Computed values

As measured, Si0.75Ge0.25 (diamond-type random alloy, Fd-3m) has a highest zone-centre phonon of 502 cm⁻¹ (film, 300 K, Raman scattering).
Task: estimate the GFN1-xTB (tight binding) result for GeSi$_3$ [P2/m, no. 10] (+0.8% biaxial strain in the (001) plane) (remark: without LO-TO splitting).
Answer: highest-frequency Γ mode without LO–TO splitting 437 cm⁻¹

Q: What does GGA-PBE give for Ta2CrB2 [P4/mbm]?
A: The near-Fermi-level density of states (DOS, window half-width ≈ 0.2 eV) is 0.301 states/eV per atom.